DFT results

According to r²SCAN, Co2N3V (Imm2, orthorhombic) has a volume of 10.6 Å³ per atom.
According to r²SCAN, W14Os3Ir15 (Pm) has a volume of 14.8 Å³ per atom.
At the r²SCAN level, Sn4Zr5 (P6_3/mcm, hexagonal) shows a volume of 22.3 Å³ per atom.
At the r²SCAN level, Al8Re9Si10 (I4mm, tetragonal) shows a volume of 13.4 Å³ per atom.
Experimentally, AlCsO2 (Fd-3m) has a volume of 16.60 Å³/atom (diffraction). According to r²SCAN, AlCsO2 (Fd-3m, cubic) has a volume of 16.8 Å³ per atom.
According to r²SCAN, CuPd2 (P-3m1, trigonal) has a volume of 13.9 Å³ per atom.
At the HSE06 level, Hf4O32Ti11W (P1, triclinic) shows a volume of 10.7 Å³ per atom.
In the lab, CrLaO3 (Pnma) shows a volume of 11.71 Å³/atom (diffraction). According to r²SCAN+U, CrLaO3 (Pnma, orthorhombic) has a volume of 11.8 Å³ per atom.